formula; symmetry; system; functional; remark; result; measured
WGaInO6; P-42_1m; neutral oxygen vacancy defect (next to 2 In and 1 W), cell size N_atoms = 36; hybrid DFT (HSE06); -; "calculated largest Eg near the Fermi energy 1.940 eV; calculated E_LUMO − E_HOMO 1.940 eV"; -
Mo2W3GeSi9; Fmm2; neutral tungsten vacancy defect (next to 10 Si), cell size N_atoms = 45; DFT (r2SCAN); -; electronic DOS in a window of about ±0.4 eV centered on the Fermi energy 0.123 states/eV per atom; -
BSF; Amm2; neutral interstitial lithium atom, cell size N_atoms = 24; HSE06+D3(BJ); -; "calculated largest Eg near the Fermi energy 3.070 eV; calculated E_LUMO − E_HOMO 0.000 eV"; -
CsLi2BaBr5; P4/mmm; Se substituting for Br (6-fold site), 1 in 20; hybrid DFT (HSE06); doubtful: it includes the strain energy of another functional's geometry; energy of substitution 3.09 eV; -
lapieite (NiCuSbS3); -; (0 1 0) surface, thickness t = 11.1 Å; r2SCAN+SOC; -; ionisation energy 5.28 eV; -
Cd2MgS2Se; Imm2; -; HISS; -; calculated direct band gap 2.818 eV; -
Ag2Pd2CaSr; Imm2; -; DFT (PBEsol); -; "transverse elastic wave velocity in the polycrystal 2.095 km s⁻¹; ΘD (elastic) 256.1 K"; -
GaMg3; Pm-3m; -; hybrid DFT (HSE06); -; "electronic DOS in a window of about ±0.2 eV centered on the Fermi energy 0.340 states/eV per atom; avg. Fermi velocity vF 11.38 10⁵ m/s"; -
PtZr2S6; P-3m1; neutral platinum antisite on the zirconium site, 36-atom supercell, referenced to the pure elements; r2SCAN+rVV10; -; formation enthalpy 5.14 eV; -
Fe7Co; P4/mmm; -; rSCAN; -; "electronic DOS in a window of about ±0.4 eV centered on the Fermi energy 0.653 states/eV per atom; spin polarisation of the electronic states near the Fermi level -53.18 %; maximum site-projected spin moment 2.722 Bohr magnetons"; -
InAu5Ge; P4/mmm; silicon replacing indium, 1-in-4 replacement; DFT (PBEsol); -; energy of substitution 0.84 eV; -
Al2NiO4; Imma; neutral interstitial lithium atom, cell size N_atoms = 28; DFT (PBEsol); -; "net magnetic moment of the simulation cell (spin only) 6.997 Bohr magnetons; maximum site-projected spin moment 1.526 Bohr magnetons"; -
TiGaCr3Se8; R3m; -; DFT (r2SCAN); -; "calculated largest Eg near the Fermi energy 0.304 eV; calculated E_LUMO − E_HOMO 0.304 eV"; -
Ba4SO3; P-43m; -; DFT (r2SCAN); doubtful; mh* (harmonic average over directions) 3.144 m₀; -
MnMg2BaSe4; P2_1/m; neutral selenium vacancy defect (next to 4 Mg), cell size N_atoms = 32; hybrid DFT (HSE06); -; "calculated largest Eg near the Fermi energy 2.056 eV; calculated E_LUMO − E_HOMO 0.000 eV; net magnetic moment of the simulation cell (spin only) 0.000 Bohr magnetons; maximum site-projected spin moment 4.282 Bohr magnetons"; -
V2U; Fd-3m; neutral vanadium vacancy defect, cell size N_atoms = 24; hybrid DFT (HSE06); -; electronic DOS in a window of about ±0.4 eV centered on the Fermi energy 1.103 states/eV per atom; -
RhMnHf2(1 1 0); P4/mmm; thickness t = 8.9 Å; PET-OMat-S (machine-learned potential); -; surface energy per unit area 2.03 J m⁻²; -
CuCo3; P-6m2; aluminum replacing cobalt (site 2 of 4), 16.7% Al-doped; DFT (PBEsol); doubtful: the run may have ended in a false, metastable or unconverged electronic or spin state; "electronic DOS in a window of about ±0.4 eV centered on the Fermi energy 0.996 states/eV per atom; spin polarisation of the electronic states near the Fermi level -24.57 %; net magnetic moment of the simulation cell (spin only) 4.764 Bohr magnetons; maximum site-projected spin moment 1.595 Bohr magnetons"; -
ilmenite-type TiSnO3; R-3; -; DFT (LDA); -; calculated bandgap 0.98 eV; band gap = 1.82 eV (powder, diffuse reflectance)
CaTa2O6; C2/m; (010) surface, 5.7 Å film; DFT (r2SCAN); -; ionisation energy 6.63 eV; -
La4Y2SbP3; Amm2; -; vdW-DF-cx; doubtful: it includes the strain energy of another functional's geometry; ΔE_mix vs. P4/mbm La2YSb2 and P4/mbm La2YP2 22.45 meV atom⁻¹; -
Ag5ZrMg4(1 1 0); P4/mmm; thickness t = 8.9 Å; DFT (r2SCAN); -; work function φ 3.98 eV; -
chalcopyrite AgGaSe2; I-42d; -; hybrid DFT (HSE06); -; calculated bandgap 1.42 eV; band gap = 1.79 eV (single crystal, 80 K, optical absorption edge)
Ru2MoHf3(1 1 0); P4/mmm; thickness t = 9.1 Å; hybrid DFT (HSE06); -; work function φ 4.39 eV; -